Computed values

According to PET-MAD-S 1.6 (machine-learned potential), InGaPSb (Pmm2) (+0.8% biaxial strain in the (010) plane) (remark: without LO-TO splitting) has a top optical phonon of 299 cm⁻¹. According to LDA, NbCrS4 (Cmmm) has a volume of 18 Å³ per atom. According to PBEsol, Ga2InScO6 (R3) (+2.25% equibiaxial strain in (0001), other strain components zero) has a calculated band gap of 2.4 eV. At the SevenNet-l3i5+D3(BJ) (machine-learned potential) level, ordered In0.25Ga0.75Te0.375Se0.625 (P3m1) (at a pressure of 1 GPa) shows a volume of 27 Å³ per atom. According to GFN1-xTB (tight binding), ordered InP0.4As0.6 (R3m) has a volume of 27 Å³ per atom. At the PBEsol level, ordered Sn0.5Si0.25Ge0.25O2 (Pmmm) shows a mean electron mass of 0.22 electron masses. According to PBE+D3(BJ), 1T-platinum(IV) selenide (P-3m1) ((0001) plane strained biaxially by +0.8%) has a lattice constant a of 3.802 Å, a lattice constant c of 4.767 Å, a density of 9.824 g/cm³, a mean distance to the nearest neighbour of 2.533 Å, a shortest distance from Pt to its first shell of neighbours of 2.533 Å and a longest distance from Pt to its first shell of neighbours of 2.533 Å. In the lab, unstrained PtSe2 (P-3m1) shows a density of 9.53 g/cm³. In the lab, unstrained PtSe2 (trigonal, C6, P-3m1) shows a = 3.724, c = 5.062 Å. According to PBE, Tl2TiF6 (P-3m1) has a lattice constant a of 6.039 Å, a lattice constant c of 4.982 Å, a density of 6.023 g/cm³ and a mean distance to the nearest neighbour of 2.152 Å. When it is measured, a = 5.961, c = 4.856 Å (powder X-ray diffraction). According to PBE, VNbZnCdO7 (P1) ((001) plane strained biaxially by -3%) has a volume of 14 Å³ per atom. At the PBE level, NbAsI (Cm) shows an energy of formation of -0.2 eV per atom. According to PBEsol, GdLaO3 (P3m1) has a density of 7.661 g/cm³, a mean distance to the nearest neighbour of 2.335 Å, a lattice constant a of 3.810 Å, a lattice constant c of 5.933 Å and a mean distance from the La site to its 4 nearest neighbours of 2.380 Å. At the r²SCAN level, diamond-cubic germanium (Fd-3m) shows a shear modulus (Hill average) of 56.71 GPa, a Young's modulus (Hill average) of 134.8 GPa, an elastic constant C11 of 127.0 GPa, an elastic constant C12 of 44.56 GPa and an elastic constant C44 of 70.24 GPa. In experiments on it, the shear modulus is 53.82 GPa (298 K, quasi-isotropic), the Young's modulus is 141 GPa (orientation average), the C11 is 129.2 GPa (single crystal, 273 K, high purity), the C12 is 48.26 GPa and the C44 is 68.3 GPa (single crystal, 300 K). According to PET-OMat-S (machine-learned potential), Cs2Zn3ZrF12 (R-3m) has a bulk modulus of 38 GPa. According to LDA, ordered InAs0.75Sb0.25 (Cm) ((001) plane strained biaxially by +1%) has an energy relative to the unstrained cell of 1.588 meV/atom and a mean in-plane stress, positive in tension of 0.852 GPa. According to GLLB-SC, ordered Sn0.5Ge0.5N (Ima2) ((001) plane strained biaxially by -0.75%) has a hole mass (harmonic mean over directions) of 0.637 m_e. At the PBEsol level, PtCo5Fe4 (Cmmm) shows a net moment of 1.9 μB per atom. At the PBEsol level, VNb2Ta2N5 (C2/m) shows a lattice constant a of 10.16 Å, a lattice constant b of 3.045 Å, a lattice constant c of 7.520 Å, a density of 10.93 g/cm³, a mean distance to the nearest neighbour of 2.127 Å and a β of the conventional cell of 119.1 °. At the PBE level, CrKP2O7 (C2) shows a volume of 16 Å³ per atom. At the PET-OMat-S (machine-learned potential) level, K2PbF6 (Fm-3m) shows a volume of 19 Å³ per atom. According to PBE, Sn3PbS4 (R-3m) (at a pressure of 4.5 GPa) has a change in volume of -6.985 %. According to PBE, ordered Mg0.5Zn0.5Al2O4 (F-43m) (uniaxial strain ∥ [001]: -3%) has a volume of 10 Å³ per atom. At the HSE06@PBE level, NbNO (I41md) (uniaxial strain ∥ [110]: -1%) shows a calculated band gap of 2.5 eV. Measurements on NbNO (P21/c) find a band gap of 2.1 eV (film). According to PBEsol, Si4CSn3 (Pm) (uniaxial strain ∥ [100]: +2.4%) has a density of states within about 0.2 eV of the Fermi level of 0.221 states/eV per atom, an energy relative to the unstrained cell of 2.439 meV/atom and a uniaxial stress, positive in tension of 1.570 GPa. According to PBE, ZnCdMgO3 (P3m1) (uniaxial strain ∥ [1-100]: -0.75%) (remark: without LO-TO splitting) has a top optical phonon of 510 cm⁻¹.